## rocksalt CsCl (No. 225)
LDA results
remark: doubtful
direction-averaged hole mass mh (harmonic mean): 1.586 m_0

## W2SeTe3 (Pm), +1.5% uniaxial strain along [010]
r2SCAN+D3(BJ) results
near-Fermi-level density of states (DOS, window half-width ≈ 0.4 eV): 0.221 states/eV per atom
E_strain: 2.119 meV/atom
σ (uniaxial, tension positive): 1.754 GPa

## Pb2HfSnO6 (No. 83)
PBE results
calculated VBM–CBM gap: 2.40 eV

## La2AuAl3Si3 (No. 38), at 1 GPa
PBEsol results
near-Fermi-level density of states (DOS, window half-width ≈ 0.2 eV): 0.522 states/eV per atom

## tetragonal rutile SnO2, under uniaxial strain of +3% in the [001] direction, other dimensions fixed
PBE results
E_strain: 12.34 meV/atom
σ (uniaxial, tension positive): 10.50 GPa

## β-NiAs2, biaxial ε∥ = -1.6%, (001) plane
r2SCAN results
near-Fermi-level density of states (DOS, window half-width ≈ 0.2 eV): 0.339 states/eV per atom
E_strain: 5.820 meV/atom
direction-averaged in-plane stress σip (positive for tension): -3.675 GPa

## NiAl7 (No. 12), biaxial ε∥ = -1.5%, (001) plane
EAM (force field) results
atomic volume: 15.0 Å3/atom

## Na2KVF6 (Fm-3m)
PBEsol results
ΔEf: -2.64 eV per atom

## Co2Ni3Cu3 (No. 99)
PBEsol results
atomic volume: 10.7 Å3/atom

## vacancy-ordered double perovskite Cs2SnCl6 (Fm-3m)
HSE06 results
calculated VBM–CBM gap: 3.98 eV
measured: optical gap = 4.89 eV (powder, diffuse reflectance)

## CdCl2 (No. 225)
LDA results
energy relative to the R-3m phase: 177.7 meV/atom

## CsRbPb2Br6 (No. 123)
PBE+D3(BJ) results
remark: doubtful: it includes the strain energy of another functional's geometry
ΔEf: -1.47 eV per atom

## PtReSe2Te2 (No. 6)
r2SCAN+rVV10 results
ΔEf: -0.12 eV per atom

## CoCuAl2 (No. 123)
r2SCAN+rVV10 results
near-Fermi-level density of states (DOS, window half-width ≈ 0.2 eV): 0.440 states/eV per atom
mean carrier speed at the Fermi energy: 4.560 10⁵ m/s

## FeBC (No. 186), at the lattice parameters of OsBC
PBEsol results
calculated VBM–CBM gap: 0.00 eV

## TiTaAlC (No. 164)
r2SCAN results
remark: doubtful: it includes the strain energy of another functional's geometry
ΔEf: -0.72 eV per atom

## wurtzite SiGe
HSE06 results
calculated VBM–CBM gap: 1.06 eV
measured: Si0.5Ge0.5 (alloy, amorphous): optical gap = 1.45 eV (film, hydrogenated a-Si,Ge:H, about 50 at.% Ge, glow discharge, Tauc plot)

## Y2MnNiPb2 (No. 115)
PET-OMat-S (machine-learned potential) results
lowest zone-center optical phonon frequency (negative if imaginary): 33.53 cm^-1

## In4PAs2Sb (No. 38)
LDA results
ΔEf: -0.16 eV per atom

## Sn2PbSi5 (Pm)
PET-OMat-S (machine-learned potential) results
Hill shear modulus: 34.93 GPa
polycrystalline Young's modulus (Hill): 86.93 GPa

## CdSnO2 (P4mm), at 4.5 GPa
r2SCAN+rVV10 results
electron effective mass m*: 0.33 m_0

## skutterudite PrFe4As12
PBE results
atomic volume: 17.2 Å3/atom

## beta′-MoO3 (No. 14), ε_biax = +1% in the (001) plane, all other strains zero
PBEsol results
calculated smallest valence-to-conduction band gap at the same k-point: 1.264 eV
measured: MoO3 (orthorhombic alpha-MoO3, Pnma): smallest direct gap = 3.2 eV (nanostructure, diffuse reflectance spectroscopy)

## SnSi2O6 (No. 21)
PBE0@PBE results
calculated smallest valence-to-conduction band gap at the same k-point: 5.919 eV

## In2GaAlSb4 (No. 115), biaxial ε∥ = -1.2%, (001) plane
PBE0@PBE results
calculated VBM–CBM gap: 1.48 eV

## Zr3SiO8 (No. 123), at 4.5 GPa
B3LYP+D3(BJ) results
calculated VBM–CBM gap: 2.60 eV

## Mo3InTe3 (No. 176), biaxial ε∥ = +1.5%, (0001) plane
r2SCAN results
atomic volume: 27.0 Å3/atom

## moissanite-6H (SiC), initialized in form 1 of P63mc
PBEsol results
remark: doubtful: it includes the strain energy of another functional's geometry
ΔEf: -0.27 eV per atom
measured: formation enthalpy = -65.2 kJ/mol (6H, 298 K)

## Ba2SnTiO6 (No. 225)
vdW-DF-C09 results
calculated smallest valence-to-conduction band gap at the same k-point: 2.737 eV

## CrB-type HfPt
PBEsol results
near-Fermi-level density of states (DOS, window half-width ≈ 0.2 eV): 0.453 states/eV per atom
mean carrier speed at the Fermi energy: 4.298 10⁵ m/s
direction-averaged Drude plasma frequency: 4.002 eV
⟨ρλ⟩ (orientational average): 17.01 10⁻¹⁶ Ω m²

## GeBiSbS4, 2D slab
PBEsol results
average nearest-neighbour interatomic distance: 2.653 Å
out-of-plane distance between the outermost atoms: 9.871 Å
cell length a: 3.850 Å
mean first-shell distance ⟨R⟩ for the S site: 2.776 Å

## WMoS2Se2 (No. 6), biaxial ε∥ = -4.5%, (001) plane
HSE06@PBE results
calculated smallest valence-to-conduction band gap at the same k-point: 1.628 eV
measured: WMoS2Se2 (alloy, P63/mmc): optical gap = 1.74 eV (nanostructure, UV-Vis absorbance)